DFT results

Compound & Symmetry & Method & Smallest direct quasiparticle gap from G0W0 on top of HSE06 [eV] & Excess of the smallest direct quasiparticle bandgap over the fundamental one in one-shot GW from HSE06 [eV] & expt. \\
\hline
MgZn3Te4 & I-42m, #121 & G0W0@HSE06 & 2.99 & 0.00 & MgZn3Te4 (alloy, F-43m): band gap 2.4 eV (UV-vis-NIR transmittance) \\